{"formula": "wurtzite-stannite Li2CdGeS4", "xc": "r²SCAN", "formation energy [eV per atom]": -1.00}
{"formula": "A15 Mo3Ga", "xc": "r2SCAN+D3", "formation energy [eV per atom]": -0.20, "experimental value": "formation enthalpy = -66.4 kJ/mol (powder, high-temperature direct synthesis calorimetry)"}
{"formula": "orthoferrite TmFeO3", "xc": "r2SCAN+D4, with HSE06's ε∞", "static dielectric constant κ": 27.9}
{"formula": "Cs2HgSe2", "sg": "#55", "case": "on the r2SCAN+rVV10 structure", "xc": "LC-ωPBE", "calculated bandgap [eV]": 7.62, "experimental value": "optical gap = 3.0 eV (at an unstated temperature, by diffuse reflectance, on a powder)"}
{"formula": "filled skutterudite CeFe4P12", "sg": "#204", "xc": "GGA-PBE", "formation energy [eV per atom]": -0.68}
{"formula": "tetrahydroxydiboron (H4B2O4)", "sg": "#14", "case": "on the r2SCAN+rVV10 structure", "xc": "RPA", "crystal cohesive energy [eV per atom]": 4.45}
{"formula": "indium antimonide (InSb)", "xc": "revPBE+D3", "average volume per atom [A^3/atom]": 34.6, "experimental value": "volume = 34.12 Å³/atom (diffraction)"}
{"formula": "vacancy-ordered double perovskite rubidium hexabromotellurate", "xc": "r2SCAN+D3", "average volume per atom [A^3/atom]": 34.4}
{"formula": "Cs2Ag2TiS4", "sg": "#132", "xc": "BLYP", "average volume per atom [A^3/atom]": 31.6, "experimental value": "volume = 27.35 Å³/atom (153 K, diffraction)"}
{"formula": "stephanite (Ag5SbS4)", "xc": "vdW-DF3-opt2", "formation energy [eV per atom]": -0.12}
{"formula": "geikielite (MgTiO3)", "sg": "R-3", "xc": "r2SCAN, under hydrostatic pressure", "bulk modulus K [GPa]": 177, "experimental value": "bulk modulus = 161 GPa (single crystal, high-pressure single-crystal X-ray diffraction)"}
{"formula": "pyrope (Mg3Al2Si3O12)", "xc": "SCAN", "bulk modulus K [GPa]": 180, "experimental value": "bulk modulus = 172.8 GPa (pyrope)"}
{"formula": "cadmium silicon phosphide chalcopyrite", "xc": "r2SCAN+D3", "average volume per atom [A^3/atom]": 20.9}
{"formula": "wurtzite AlN", "sg": "P63mc", "xc": "BLYP", "static dielectric constant κ": 8.7, "experimental value": "static permittivity = 8.5 (wurtzite, 300 K)"}
{"formula": "BaSn2S5", "sg": "#56", "case": "on the r2SCAN+rVV10 structure", "xc": "CAM-B3LYP", "calculated bandgap [eV]": 5.09, "experimental value": "BaSn2S5 (orthorhombic): band gap = 2.35 eV (single crystal, approximate value)"}
{"formula": "tolbachite (CuCl2)", "sg": "C2/m", "xc": "LDA", "net spin moment [μ_B/atom]": 0.00}
{"formula": "celestine (strontium sulfate)", "xc": "r2SCAN0", "calculated direct band gap [eV]": 9.54}
{"formula": "BaNd2ZnO5", "sg": "I4/mcm", "xc": "BLYP", "remark": "of the electrons alone, at long wavelengths", "index of refraction": 2.15, "birefringence Δn": 0.0169}
{"formula": "ThSi", "sg": "Pnma", "xc": "optB86b-vdW", "formation energy [eV per atom]": -0.70, "experimental value": "formation enthalpy = -30.6 kcal/mol (298 K)"}
{"formula": "NdAlGe", "sg": "#109", "xc": "rVV10", "formation energy [eV per atom]": -0.63}
{"formula": "zircon-type ZrSiO4", "xc": "PBE0", "elastic stiffness c33 [GPa]": 492, "elastic stiffness c44 [GPa]": 111, "elastic stiffness c66 [GPa]": 49.7, "experimental value": "C33 = 490 GPa (ultrasonic pulse superposition and phase comparison), C44 = 113.3 GPa (zircon), C66 = 48.92 GPa (zircon, 293 K, resonant ultrasound spectroscopy)"}
{"formula": "strontium lithium nitridoaluminate (LiSrAl3N4)", "sg": "#2", "xc": "vdW-DF3-opt2", "average volume per atom [A^3/atom]": 11.5}
{"formula": "LaAl", "sg": "#63", "xc": "RPBE", "average volume per atom [A^3/atom]": 27.3}
{"formula": "hexagonal Laves phase LaOs2", "xc": "B3LYP", "local spin moment on Os [μB]": 0.00}